DFT results

* YPdGe2 [C2/m]: GGA-PBEsol density of states within about 0.4 eV of the Fermi energy 0.342 states/eV per atom
* RbNa2TaSe4 [I-42m, tetragonal], (100) surface plane, 11.3 Å film: HSE theoretical minimum vertical band gap 2.789 eV
* BaCuBiAs [P4/nmm, tetragonal]: SevenNet-0 (machine-learned potential) (remark: without LO-TO splitting) top zone-centre optical mode 157 cm^-1
* Mg2Cd2Se3Te [C2, monoclinic], Cu on the Cd site, 8.33% Cu: GGA-PBEsol total spin moment per cell 0.997 μ_B, maximum site-projected spin moment 0.262 μ_B
* fergusonite GdNbO4, N on the O site (3-fold site), 1 in 16: r²SCAN (remark: doubtful: it includes the strain energy of another functional's geometry) energy of substitution 5.36 eV
* Sn3Ge11Si2 [P3m1, trigonal], neutral Sn vacancy (site 2 of 3), 48-atom cell, from the pure elements: PET-OMat-S (machine-learned potential) formation enthalpy 1.77 eV
* Ti2NbAl9 [Immm], neutral Ti vacancy, 36-atom cell: HSE (remark: doubtful: the average over energy may be far from the value at the Fermi level itself, and can even change the other way) density of states within about 0.4 eV of the Fermi energy 0.272 states/eV per atom
* La6Al2O [Fm-3m, cubic], neutral La self-interstitial, 36-atom cell, from the pure elements: r²SCAN (remark: doubtful) formation enthalpy 1.63 eV
* Sr2Mo12PS15 [R3]: GGA-PBEsol density of states within about 0.4 eV of the Fermi energy 0.556 states/eV per atom
* AgZnGaTe3 [Cm], (010) surface, 10.8 Å film: r²SCAN VBM depth below vacuum 5.33 eV
* La2FePdO6 [R-3, rhombohedral]: GGA-PBEsol (remark: not the ground state) bulk modulus K 144 GPa
* Fe2SSe [P4mm, tetragonal], Cl on the S site, 1 in 8: vdW-DF3-opt2 (remark: doubtful) density of states within about 0.4 eV of the Fermi energy 0.674 states/eV per atom
* pyrite-type SiN2, Ag on the Si site, 1 in 16: GGA-PBEsol total spin moment per cell 1 μ_B, maximum site-projected spin moment 0.305 μ_B
* MgBeZn2Te4 [P3m1, trigonal]: HLE16 me* 0.20 m0
* YFe4Ge2, slab model of the (100) surface, about 7 Å thick, with Si for the outermost Ge: r²SCAN net magnetization 1.20 μ_B/atom
* ilmenite NiTiO3, Al on the Ti site, 1 in 8: r²SCAN (remark: not the ground state) energy of substitution 2.46 eV
* ScMnAl [Imma, orthorhombic]: GGA-PBEsol density of states within about 0.4 eV of the Fermi energy 1.056 states/eV per atom
* NbIr3 [Pm-3m, cubic], Na on the Ir site, 1 in 24: GGA-PBEsol density of states within about 0.4 eV of the Fermi energy 0.482 states/eV per atom
* Ti6Ni7Al16 [Fm-3m, cubic], neutral Ti vacancy, 29-atom cell, from the pure elements: MACE-MPA-0 (machine-learned potential) formation enthalpy 2.26 eV
* SrZn2 [P6/mmm], (10-11) surface, 14.2 Å film: HSE work function 2.61 eV
* wurtzite InAs [P63mc, hexagonal], Si on the As site, 6.25% Si: HSE theoretical largest energy gap near the Fermi level 0.333 eV, theoretical energy gap between occupied and unoccupied states 0.000 eV; vs observed: InAs (wurtzite, P63mc): band gap 0.44 eV (nanostructure, 300 K, polarized photocurrent spectroscopy)
* Mg14AgIn [P4/mmm, tetragonal], neutral Mg vacancy (site 3 of 5), 32-atom cell, from the pure elements: PET-OMAD-S (machine-learned potential) formation enthalpy 0.57 eV
* Rb3CrH6 [Fm-3m, cubic], Cs on the Rb site (12-fold site), 1 in 12: AM05 total spin moment per cell 12 μ_B, maximum site-projected spin moment 2.957 μ_B
* Ti2VMoC4 [R3m, rhombohedral], Nb on the Ti site (site 1 of 2), 1 in 8: r²SCAN a-axis length 3.038 Å, lattice parameter c 29.85 Å, average bond length at the dopant site (6 nearest neighbors) 2.186 Å, volume change per atom 0.899 %
* La2Rh2Au [Cmmm, orthorhombic], (110) surface plane, 11.4 Å film: GGA-PBEsol density of states within about 0.2 eV of the Fermi energy 0.589 states/eV per atom
* La6InSn2 [P-62m, hexagonal], (10-10) surface plane, 22.6 Å film: r²SCAN mean nearest-neighbour (NN) spacing 3.266 Å, vertical distance between the film's topmost and bottommost nuclei 20.69 Å, smallest interatomic separation 3.158 Å
* Sc3SnN2 [P63/mmc, hexagonal], neutral Sn self-interstitial, 36-atom cell, from the pure elements: r²SCAN formation enthalpy 6.00 eV
* orthorhombic perovskite LaVO3, P on the O site (5-fold site), 1 in 24: HSE (remark: not the ground state) theoretical largest energy gap near the Fermi level 1.706 eV, theoretical energy gap between occupied and unoccupied states 1.706 eV, total spin moment per cell 15 μ_B, maximum site-projected spin moment 1.631 μ_B; vs observed: undoped LaVO3 (Pnma): optical gap 1.0 eV (indirect absorption edge, approximate)
* TaCo2Ni, (0001) film, about 12 Å thick (on the ordered crystal's own axes), with Ir for the outermost Co: r²SCAN net magnetization 0.21 μ_B/atom
* Hf4TiS10 [P-3m1, trigonal], Sb on the Ti site, 1 in 4: DD-RSH-CAM (remark: doubtful) total spin moment per cell 0.500 μ_B, maximum site-projected spin moment 0.073 μ_B
* MgLa2Y [I-4m2, tetragonal], (100) surface plane, 7.4 Å film: r²SCAN theoretical energy gap 0.00 eV
* K6O2Se [P-31m], (11-20) surface, 3.4 Å film: HSE theoretical minimum vertical band gap 1.648 eV